Simulation summary

Compound  Symmetry  System  measured  Functional  Remark  Result
tetragonal ZrVSn  #139  -  -  PBEsol+DMFT  -  maximum PM-phase persistent d-shell moment 0.440 μB; largest equal-time local magnetic moment of any d shell 1.993 μB; m*/m_band 1.346
tetragonal VCrRu₂  #123  -  -  PBEsol+SOC  -  electronic density of states near the Fermi level (within about 0.4 eV) 1.229 states/eV per atom; largest local magnetic moment (spin contribution) 2.086 μB; largest absolute orbital contribution to an atom's magnetic moment 0.011 μB
tetragonal AgBiF₄  #141  -  -  CAM-B3LYP  -  C33 138.7 GPa; C44 23.49 GPa; Poisson's ratio (Voigt–Reuss–Hill average) 0.365; speed of sound (longitudinal, polycrystalline) 3.944 km/s; transverse acoustic velocity vT in polycrystalline form 1.817 km/s; Debye temperature ΘD from the average sound velocity 245.0 K
monoclinic CaMgAu₂  #12  -  -  optB88-vdW  -  electronic density of states near the Fermi level (within about 0.4 eV) 0.427 states/eV per atom
tetragonal Rb₅NaO₂Te  #123  -  -  r²SCAN  -  calculated electronic band gap 0.82 eV
monoclinic Ta₃NbAsP₃  #8  -  -  SOGGA  -  ΔE_mix vs. Cm Nb₄AsP₃ and Cm Ta₄AsP₃ 0.362 meV atom⁻¹
CuAgIn2Se4  I-4  -  -  r²SCAN  -  mean atomic volume 26.3 Å^3/atom
orthorhombic ScSi₂  #63  -  ScSi2 (P6/mmm): volume = 15.02 Å³/atom (diffraction)  HSE06  -  mean atomic volume 16.6 Å^3/atom
tetragonal Ti₄Ni₄In₂SbAs  #82  -  -  PBEsol  -  bulk modulus B 140 GPa
monoclinic SrVP₂O₈  #12  -  -  rVV10  doubtful: it includes the strain energy of another functional's geometry  heat of formation -2.65 eV/atom
D1a WNi₄  -  uniaxial [110] strain of -2.4%  -  MEAM (force field)  -  lowest q = 0 optical phonon frequency ν_opt (minus sign if imaginary) 192.9 cm⁻¹
hexagonal Mg₂CoSn  #194  -  -  SevenNet-0 (machine-learned potential)  -  lowest q = 0 optical phonon frequency ν_opt (minus sign if imaginary) 78.06 cm⁻¹
Zr2S3Se  C2/m  -  -  r2SCAN+D3(BJ)  -  lowest q = 0 optical phonon frequency ν_opt (minus sign if imaginary) 49.76 cm⁻¹
CaCo2O6  P-31m  +2.25% uniaxial strain along [11-20]  -  PBEsol  -  electronic density of states near the Fermi level (within about 0.2 eV) 0.546 states/eV per atom; spin polarisation in the vicinity of the Fermi level -93.48 %; largest local magnetic moment (spin contribution) 1.121 μB; total energy per atom referenced to zero strain 2.843 meV atom⁻¹; uniaxial tensile stress (negative in compression) 3.733 GPa
TaAgNi2  I4/mmm  -  -  PBEsol  -  lowest q = 0 optical phonon frequency ν_opt (minus sign if imaginary) 119.6 cm⁻¹
tetragonal CdHgO₂  #123  -  CdHgO2 (C2/m): volume = 15.04 Å³/atom (diffraction)  optB88-vdW  -  mean atomic volume 14.2 Å^3/atom